* Sc2NAs (P3m1): PET-OMat-S (machine-learned potential) (remark: without LO-TO splitting) maximum zone-center phonon frequency (no LO-TO splitting) 515 1/cm
* SrTiN2 (P-6m2): GGA-PBE (remark: without LO-TO splitting) maximum zone-center phonon frequency (no LO-TO splitting) 617 1/cm
* Zr3SnS8 (Imm2): PBE+D3(BJ) mass density 4.122 g/cc, average nearest-neighbor distance ⟨dNN⟩ 2.549 Å, lattice constant a 3.569 Å, b-axis lattice constant 23.94 Å, cell parameter along the c axis 6.117 Å, average of the 6 shortest interatomic distances from the Zr site 2.582 Å
* CeFeSi (P4/nmm): r2SCAN+rVV10 maximum site-projected spin moment 0.523 μB
* RuNi3Si4 (Pm), +1% biaxial strain in the (001) plane: r²SCAN mean density of states in a window of roughly ±0.2 eV centred on EF 0.216 states/eV per atom
* NaAgF2 (P3m1): PET-MAD-S 1.6 (machine-learned potential) (remark: without LO-TO splitting) maximum zone-center phonon frequency (no LO-TO splitting) 379 1/cm
* ordered In0.5Ga0.5Te, freestanding sheet: GGA-PBEsol average in-plane Young's modulus Y2D 49.82 N/m
* tetragonal titanium(II) hydride, +1.6% biaxial strain in the (001) plane, other dimensions held: PET-OMAD-S (machine-learned potential) frequency of the lowest Γ-point optical mode (negative values denote imaginary frequencies) 1104 1/cm
* SnSi4C3Ge2 (P3m1), at 10 GPa: PET-MAD-S 1.6 (machine-learned potential) volume 14.2 Å³/atom
* NaCuSc2Te4 (P4/mmm): GGA-PBE mass density 5.513 g/cc, average nearest-neighbor distance ⟨dNN⟩ 2.936 Å, lattice constant a 5.935 Å, cell parameter along the c axis 5.873 Å, average of the 6 shortest interatomic distances from the Cu site 2.957 Å
* La2PbSnS6 (P2_1/c), -3.6% uniaxial strain along [100]: GGA-PBEsol lattice constant a 9.416 Å, b-axis lattice constant 6.751 Å, cell parameter along the c axis 7.596 Å, mass density 5.476 g/cc, average nearest-neighbor distance ⟨dNN⟩ 2.652 Å, shortest Sn nearest-neighbour distance 2.470 Å
* ordered Ge0.75Sn0.25 (P-6m2): GGA-PBE volume 27.1 Å³/atom
* Pt2SiGe (Pmc21): GGA-PBE volume 16.2 Å³/atom
* W3ReS8 (Pmm2), +2.4% uniaxial strain along [001]: r2SCAN+D3(BJ)-ATM volume 18.4 Å³/atom
* Ag2CrSiO5 (P4/nmm): PBE+U volume 12.7 Å³/atom
* Mn2PtNi5 (P4/mmm), -3% uniaxial strain along [100]: PET-OMat-S (machine-learned potential) volume 11.8 Å³/atom
* CdZnSeTe (R3m): GGA-PBE (remark: doubtful: it includes the strain energy of another functional's geometry) formation energy from the elements -0.54 eV per atom
* PdNiSi2 (Pmc2_1), -1% biaxial strain in the (100) plane: GGA-PBE lattice constant a 3.438 Å, b-axis lattice constant 5.871 Å, cell parameter along the c axis 5.356 Å, mass density 6.796 g/cc, average nearest-neighbor distance ⟨dNN⟩ 2.342 Å, shortest Pd nearest-neighbour distance 2.408 Å
* ordered InTe0.5S0.5 (Ima2), -2.4% biaxial strain in the (001) plane: GGA-PBEsol maximum first-shell bond length around tellurium 2.814 Å, strain component in the direction normal to (001) 2.212 %
* cupric telluride (Fm-3m): AM05 mean density of states in a window of roughly ±0.2 eV centred on EF 0.490 states/eV per atom, mean Fermi speed 9.576 10⁵ m/s
* B3Al2Sb5 (I-4m2), +0.5% biaxial strain in the (001) plane: LAK theoretical direct gap Eg,dir 0.438 eV
* gallium mononitride, -2% uniaxial strain along [1-100]: PBE0@PBE theoretical direct gap Eg,dir 3.826 eV [experimental value: unstrained GaN (hexagonal, P63mc): band gap = 3.45 eV]
* Al3P2As (Cm): r²SCAN volume 21.2 Å³/atom
* galena (PbS) (Fm-3m): GGA-PBE ν (Hill average) 0.260, polycrystalline longitudinal sound velocity 3.570 km/s, polycrystalline transverse sound velocity 2.034 km/s, Debye temperature from elastic wave velocities 224.1 K [experimental value: Poisson's ratio = 0.27 (polycrystal), longitudinal speed of sound = 3460 m/s (NaCl type), transverse speed of sound = 2.049 km/s (295 K, Voigt-Reuss-Hill average of measured elastic constants), Debye temperature = 229 K (from elastic constants)]